First-principles data

PBE predicts that Li2AlBS4 (I-4) has a directionally averaged hole effective mass (harmonic mean) of 0.595 m₀, a Voigt–Reuss–Hill shear modulus of 28.22 GPa, a Young's modulus (Voigt–Reuss–Hill average) of 72.61 GPa, a highest Γ-point phonon frequency of the simulation cell of 612.6 cm^-1, a formation energy referenced to the I-42d phases of LiBS2 and LiAlS2 of 22.24 meV/atom and a ν (Hill average) of 0.287.

PBEsol gives neutral Cu_i in Al3P2As (P3m1) (24 atoms per supercell, pure elements as reference) a formation energy of 1.52 eV.

PBEsol gives a film with its surfaces parallel to the (110) planes of MgIn (film thickness ~9 Å, {100}-oriented with respect to the parent cubic axes, Cd in place of the outermost In) a calculated band gap Eg of 0.00 eV.

PBEsol predicts that the (11-20) surface of GeSiCSn (P3m1) (7.4 Å film) has an electron affinity of 4.34 eV.

PBE+rVV10L predicts that a sheet of Bi4Te5S (remark: doubtful: it includes the strain energy of another functional's geometry) has an enthalpy of formation of -0.19 eV/atom.

Experimentally, ZrO2 (phase not stated) has a formation enthalpy of -1080 kJ/mol, or -3.73 eV/atom (298 K). r2SCAN+rVV10 gives tetragonal ZrO2 (remark: doubtful: it includes the strain energy of another functional's geometry) an enthalpy of formation of -3.84 eV/atom.

PBE predicts that YNi2B2C (100) (I4/mmm) (thickness t = 7.0 Å) (remark: doubtful: it includes the strain energy of another functional's geometry) has an E_surf of 2.15 J m-2.

AM05 gives LaMnSi (100) (P4/nmm) (thickness t = 8.0 Å) a DOS near EF (about ±0.2 eV) of 0.979 states/eV per atom, a spin polarisation in the vicinity of the Fermi level of 3.92 % and a largest atomic spin magnetic moment of 1.234 μB.

PET-OMAD-S (machine-learned potential) predicts that HfTaN2 (11-20) (P-6m2) (thickness t = 6.0 Å) has an E_surf of 2.48 J m-2.

PBE predicts that Cu2In2SSe3 (C2) (remark: doubtful) has a Voigt–Reuss–Hill shear modulus of 21.55 GPa, a Young's modulus (Voigt–Reuss–Hill average) of 57.29 GPa and a ν (Hill average) of 0.329.

PBEsol+D3(BJ) predicts that In3GaSe3S (P3m1) has a calculated maximum gap around the Fermi energy of 0.422 eV and a calculated energy gap between occupied and unoccupied states of 0.422 eV.

When SnSe (orthorhombic (GeS-type, Pnma)) is measured, the ionisation energy is 4.92 eV ((100) face, XPS secondary cut-off). r2SCAN gives the (001) surface of rock-salt SnSe (Fm-3m) (9.1 Å film) an ionization potential of 4.29 eV.

PBE gives neutral Mo_Se (next to 3 Mo) in NbMoSe4 (P-6m2) (24-site supercell) a DOS near EF (about ±0.4 eV) of 0.567 states/eV per atom.

WC gives CoAgSn2 (010) (Pmn21) (thickness t = 13.8 Å) (remark: doubtful: it includes the strain energy of another functional's geometry) an E_surf of 0.89 J m-2.

In the lab, bulk GaAs (zincblende, F-43m) shows a band gap of 1.43 eV. HSE06@PBE gives zinc-blende GaAs (110) (thickness t = 16.0 Å) a calculated band gap Eg of 1.51 eV.

When bulk SrS (face-centred cubic, Fm-3m) is measured, the band gap is 4.3 eV. r2SCAN gives the (001) surface of rock-salt SrS (Fm-3m) (17.7 Å film) a calculated band gap Eg of 2.75 eV.

Experiment gives CoNi3 (alloy, Fm-3m) a saturation moment per atom of 0.9625 μB (magnetic induction). LDA gives CoNi3 (P63/mmc) a total magnetic moment per atom of 0.88 Bohr magnetons per atom.

PBE gives neutral V_Al in NiAl (R-3m) (Al-rich limit, 32-atom supercell under +1.6% (0001) biaxial strain ({111} of the parent cubic lattice)) a formation energy of 2.03 eV.

r2SCAN gives TaNbRu2 (100) (P2/m) (thickness t = 9.0 Å) a work function Φ of 4.44 eV.

PBEsol predicts that Zr3Ta2C5 (C2/m) has a DOS near EF (about ±0.4 eV) of 0.278 states/eV per atom.

PET-MAD-S 1.6 (machine-learned potential) gives the (100) surface of Nb2C (Pnma) (21.7 Å film) an E_surf of 3.19 J m-2.

LDA gives TlVC2 (11-20) (R3m) (thickness t = 5.2 Å) an E_surf of 1.66 J m-2.

Experimentally, NbGe2 (hexagonal, P6222) has a formation enthalpy of -87.1 kJ/mol (298 K, derived from disproportionation temperature and thermodynamic data). SevenNet-0 (machine-learned potential) gives NbGe2 (I4/mmm) an enthalpy of formation of -0.26 eV/atom.

RPBE gives V2NbC3 (P-3m1) a cell volume per atom of 9.9 Å³/atom.

PBEsol predicts that Al3Ag (111) (Pm-3m) (thickness t = 7.0 Å) has a mean nearest-neighbour (NN) spacing of 2.845 Å, an extent of the slab's atomic coordinates along the surface normal of 4.748 Å and a minimum atomic pair distance r_min of 2.838 Å.

PW91 predicts that P_C in 3C-SiC (1 out of 16) (remark: doubtful) has a total magnetic moment per cell of 0.337 μB and a largest atomic spin magnetic moment of 0.005 μB.

PBE predicts that a film with its surfaces parallel to the (001) planes of MoPt2 (thickness ≈ 12 Å) has a work function Φ of 5.14 eV.

PBE+D3(BJ) predicts that Sc_Ti in 1T-TiS2 (P-3m1) (biaxial ε∥ = +3% on (0001), 16.7% Sc) has a DOS near EF (about ±0.4 eV) of 0.221 states/eV per atom.

PBE gives neutral F_i in GeC3 (P-4m2) (32-site supercell) a total magnetic moment per cell of 0.986 μB and a largest atomic spin magnetic moment of 0.189 μB.

PBEsol predicts that the (010) surface of PdNiGe2 (Pmc21) (18.0 Å film) has a mean nearest-neighbour (NN) spacing of 2.394 Å, an extent of the slab's atomic coordinates along the surface normal of 16.70 Å and a minimum atomic pair distance r_min of 2.345 Å.

LAK gives ZrReSi (P31m) a DOS near EF (about ±0.4 eV) of 0.238 states/eV per atom.

PBE gives Ga4Al2P3As3 (Cm) a calculated maximum gap around the Fermi energy of 0.975 eV and a calculated energy gap between occupied and unoccupied states of 0.975 eV.